{"compound": "KGeSiH", "space_group": "P3m1", "method": "r2SCAN with independent particles and r2SCAN's gap", "independent-particle electronic dielectric constant": 8.27, "spread of the absorption onset energy E_onset between polarisations [eV]": 0.38}
{"compound": "1T-palladium diselenide", "space_group": "P3̄m1", "system": "wavelength: 633, thickness: 10", "method": "r2SCAN", "average 700–1350 nm optical absorption per particle volume for a small spherical nanoparticle in water [μm² per μm³]": 3.3, "avg. imaginary dielectric constant from band-to-band transitions (800–2500 nm)": 51.2}
{"compound": "hexagonal NaLiPd₂", "space_group": "P6̄m2", "method": "PBEsol", "phonon-limited resistivity along the most conductive direction at 300 K [μΩ-cm]": 3.39, "maximum-to-minimum directional resistivity ratio": 2.18, "resistivity due to phonon scattering at 77 K, calculated with Ziman's formula [μΩ-cm]": 0.70, "relative temperature coefficient of the electron-phonon resistivity, d(ln ρ)/dT, at 300 K [% per K]": 0.36, "Drude relaxation time at 300 K [fs]": 32.2, "plasma frequency (PBEsol) [eV]": 6.07}
{"compound": "orthorhombic InTiNbN₄", "space_group": "Cmc2₁", "method": "r2SCAN", "ε_inf": 13.68, "min. optical phonon freq. (Γ point) [cm⁻¹]": -152, "maximum zone-center phonon frequency with LO-TO splitting [cm⁻¹]": 753}
{"compound": "monoclinic SiB₂O₅", "space_group": "C2", "method": "a learned potential", "energy of the lowest competing structure found in a search relative to this crystal (both relaxed with a machine-learning potential, not DFT) [meV atom⁻¹]": 1}
{"compound": "LiCu2P2", "space_group": "I4/mmm", "method": "r2SCAN", "ρ_ph(300 K) along the best-conducting direction (r2SCAN) [μΩ-cm]": 8.52, "r2SCAN electrical resistivity anisotropy ratio (max/min)": 1.3, "phonon-limited resistivity at 77 K from the Ziman formula (r2SCAN) [μΩ-cm]": 1.37, "phonon-limited temperature coefficient of resistivity α (r2SCAN, 300 K) [% per K]": 0.38, "Drude mean free time of electrons at 300 K from the r2SCAN functional [fs]": 20.3, "intraband plasma energy at the r2SCAN level [eV]": 4.90}
{"compound": "orthorhombic GaTeCl", "space_group": "Pnnm", "method": "r2SCAN+D4", "E_form [eV atom⁻¹]": -0.9}
{"compound": "orthorhombic KCuHfSe₃", "space_group": "Cmcm", "method": "r2SCAN+rVV10 with independent particles and HSE06's gap", "independent-particle electronic dielectric constant": 7.84, "spread of the absorption onset energy E_onset between polarisations [eV]": 1.02, "maximum theoretical power conversion efficiency (PCE) of a solar absorber layer 500 nm thick [%]": 29.3, "α at λ = 589 nm [per μm]": 3.83}
{"compound": "tetragonal HfTiPt₆", "space_group": "P4/mmm", "method": "r2SCAN", "theoretical density [g cm⁻³]": 18.61, "energy relative to competing phases [meV atom⁻¹]": 9, "atomization energy per atom [eV atom⁻¹]": 6.67, "density of states at the Fermi energy [per eV per atom]": 0.14}
{"compound": "orthorhombic Li₃IBr₂", "space_group": "Cmc2₁", "method": "r2SCAN", "static relative permittivity": 5}
{"compound": "rhombohedral Ba₂Ga₂H₉F", "space_group": "R3", "method": "PBE", "net spin moment [μB per atom]": 0.0}
{"compound": "trigonal NaCu₂S₂", "space_group": "P3̄m1", "method": "r2SCAN, for the best-conducting or the mean polarisation", "energy of the lowest-lying plasmon mode for the most conducting or the mean polarization [eV]": 1.84}
{"compound": "tetragonal YSbTe", "space_group": "P4/nmm", "method": "r2SCAN, from the optical spectrum", "Drude plasma frequency [eV]": 4.48}
{"compound": "wurtz-stannite AgCd₂GaSe₄", "method": "r2SCAN+rVV10, averaged at 300 K", "average effective mass of holes [m_e]": 0.80}
{"compound": "PON", "space_group": "Pna21", "method": "HSE06", "remark": "without LO-TO splitting", "maximum zone-center phonon frequency (no LO-TO splitting) [cm⁻¹]": 1444}
{"compound": "orthorhombic Cs₂HgS₂", "space_group": "Ibam", "method": "r2SCAN+rVV10", "volume [A^3/atom]": 35}
{"compound": "trigonal Ag₄ZnTeO₆", "space_group": "P3₁12", "method": "HSE06", "volume [A^3/atom]": 14}
{"compound": "Ta4CoSi", "space_group": "P4/mcc", "method": "r2SCAN+rVV10", "volume [A^3/atom]": 16}
{"compound": "tetragonal manganese gallium selenide", "space_group": "I4̄", "method": "HSE06", "calculated VBM–CBM gap [eV]": 2.7, "measured": "band gap 2.67 eV (defective chalcopyrite, single crystal, 0 K, temperature-dependent optical absorption)"}
{"compound": "hexagonal Rb₆HgS₄", "space_group": "P6₃mc", "method": "r2SCAN+rVV10", "E_form [eV atom⁻¹]": -1.2}
{"compound": "trigonal mercury(I) oxide", "space_group": "P3₁21", "method": "r2SCAN+rVV10", "theoretical density [g cm⁻³]": 12.37, "energy relative to competing phases [meV atom⁻¹]": 8, "atomization energy per atom [eV atom⁻¹]": 1.74}
{"compound": "Mn2FeNi2", "space_group": "I4/mmm", "method": "r2SCAN, from the Fermi surface", "⟨ħω_p⟩ [eV]": 4.25}
{"compound": "tetragonal Au₄Zn₃Al₅", "space_group": "P4̄2m", "method": "r2SCAN", "net spin moment [μB per atom]": 0.0}
{"compound": "orthorhombic MgCrMoO₄", "space_group": "Imma", "method": "r2SCAN+U", "FM stabilisation energy against the most favourable competing order [meV per magnetic atom]": -125.6}
{"compound": "tetragonal ThTc₂Si₂", "space_group": "I4/mmm", "method": "isotropic Eliashberg theory in r2SCAN", "isotropic Eliashberg T_c [K]": 4.5}
{"compound": "tetragonal yttrium pyrogermanate", "method": "HSE06", "calculated E_g^dir [eV]": 5.86, "theoretical density [g cm⁻³]": 5.02}
{"compound": "RuB2", "space_group": "R-3m", "method": "r2SCAN", "E_form [eV atom⁻¹]": -0.2}
{"compound": "tetragonal SrAu₂Al₂", "space_group": "P4/nmm", "method": "r2SCAN", "volume [A^3/atom]": 21}
{"compound": "rhombohedral SrBeO₂", "space_group": "R3̄c", "method": "DD-r2SCANH with spin-orbit coupling", "E_g^dir − E_g (DD-r2SCANH) [eV]": 0.00}
{"compound": "orthorhombic NaGaSeS", "space_group": "Ima2", "method": "r2SCAN+rVV10", "volume [A^3/atom]": 21}
{"compound": "cubic NaHgBi", "space_group": "F4̄3m", "method": "PBEsol, fully quasi-harmonic", "fully quasi-harmonic average linear thermal expansivity at 300 K using the PBEsol functional [×10⁻⁶ K⁻¹]": 26.5}
{"compound": "tetragonal YSnTe", "space_group": "P4/nmm", "method": "r2SCAN", "volume [A^3/atom]": 28}